Simulation summary

When GdMg5Sb4 in P-3m1, trigonal is calculated with DFT-r2SCAN, the maximum atomic magnetic moment μ_max is 7.21 μB, the μ_0M_s is 0.32 T, the magnitude of the spin polarisation P at the Fermi energy is 13 % and the FM stabilisation energy against the most favourable competing order is 9 meV per magnetic atom. We ran DFT-r2SCAN on alpha-Sr2CrO4 and found that its maximum atomic magnetic moment μ_max is 1.59 μB, its μ_0M_s is 0.00 T, its magnitude of the spin polarisation P at the Fermi energy is 0.00 % and its FM stabilisation energy against the most favourable competing order is -15 meV per magnetic atom. When Mn3Rh in Cmcm, orthorhombic is calculated with DFT-r2SCAN, the maximum atomic magnetic moment μ_max is 3.78 μB, the μ_0M_s is 0.88 T, the magnitude of the spin polarisation P at the Fermi energy is 7 % and the FM stabilisation energy against the most favourable competing order is -242 meV per magnetic atom. Experimentally, Mn3Rh (Pm-3m) has an ordered moment of 3.6 μB (for Mn, 77 K, neutron powder diffraction). We ran DFT-r2SCAN on Hf4NiSi in P4/mcc, tetragonal (remark: the magnetic order is undecided) and found that its maximum atomic magnetic moment μ_max is 0.05 μB, its μ_0M_s is 0.05 T and its magnitude of the spin polarisation P at the Fermi energy is 9 %. We ran r²SCAN+U+rVV10 on Sr4V4O11 in Pm, monoclinic and found that its maximum atomic magnetic moment μ_max is 1.33 μB, its μ_0M_s is 0.00 T and its FM stabilisation energy against the most favourable competing order is -5 meV per magnetic atom. When MnCo3Ge2 in P-3m1, trigonal is calculated with DFT-r2SCAN, the maximum atomic magnetic moment μ_max is 3.33 μB, the μ_0M_s is 1.02 T, the magnitude of the spin polarisation P at the Fermi energy is 58 % and the FM stabilisation energy against the most favourable competing order is 17 meV per magnetic atom. We ran DFT-r2SCAN on Sc6MnSb2 in P-62m and found that its maximum atomic magnetic moment μ_max is 3.45 μB, its μ_0M_s is 0.07 T, its magnitude of the spin polarisation P at the Fermi energy is 11 % and its FM stabilisation energy against the most favourable competing order is 62 meV per magnetic atom. When LiNi2O4 in Imma is calculated with DFT-HSE06, the maximum atomic magnetic moment μ_max is 0.85 μB, the μ_0M_s is 0.18 T and the FM stabilisation energy against the most favourable competing order is -1 meV per magnetic atom. We ran DFT-r2SCAN on titanium(II) selenide (TiSe) in Pnma, orthorhombic and found that its maximum atomic magnetic moment μ_max is 0.29 μB, its μ_0M_s is 0.00 T, its magnitude of the spin polarisation P at the Fermi energy is 0.00 % and its FM stabilisation energy against the most favourable competing order is -5 meV per magnetic atom. When Fe13Co3 in P4/mmm, tetragonal is calculated with DFT-r2SCAN, the maximum atomic magnetic moment μ_max is 2.84 μB, the μ_0M_s is 2.51 T, the magnitude of the spin polarisation P at the Fermi energy is 48 % and the FM stabilisation energy against the most favourable competing order is 197.4 meV per magnetic atom. We ran DFT-r2SCAN on orthorhombic gadolinium orthoaluminate and found that its maximum atomic magnetic moment μ_max is 6.86 μB, its μ_0M_s is 0.00 T and its FM stabilisation energy against the most favourable competing order is -2 meV per magnetic atom. In the lab, GdAlO3 (Pnma) shows an ordered moment of 6.1 μB (for Gd, below 0.83 of the Néel temperature, neutron diffraction). We ran DFT-r2SCAN on Bi2FeO6 in C2, monoclinic and found that its maximum atomic magnetic moment μ_max is 2.92 μB, its μ_0M_s is 0.00 T and its FM stabilisation energy against the most favourable competing order is -35.1 meV per magnetic atom. When ZrMn6GaSn5 in P-6m2, hexagonal is calculated with DFT-r2SCAN, the maximum atomic magnetic moment μ_max is 3.52 μB, the μ_0M_s is 0.00 T, the magnitude of the spin polarisation P at the Fermi energy is 0.00 % and the FM stabilisation energy against the most favourable competing order is -11 meV per magnetic atom. When Ca3Co2O7 in Cmc21 is calculated with DFT-r2SCAN, the maximum atomic magnetic moment μ_max is 0.87 μB, the μ_0M_s is 0.00 T and the FM stabilisation energy against the most favourable competing order is -6 meV per magnetic atom. We ran DFT-r2SCAN on Sr3IrN3 in P63/m, hexagonal and found that its maximum atomic magnetic moment μ_max is 0.17 μB, its μ_0M_s is 0.08 T and its magnitude of the spin polarisation P at the Fermi energy is 66 %. We ran r²SCAN+U+rVV10 on MnNbOF5·4H2O in P21, monoclinic and found that its maximum atomic magnetic moment μ_max is 4.22 μB, its μ_0M_s is 0.00 T and its FM stabilisation energy against the most favourable competing order is -1 meV per magnetic atom.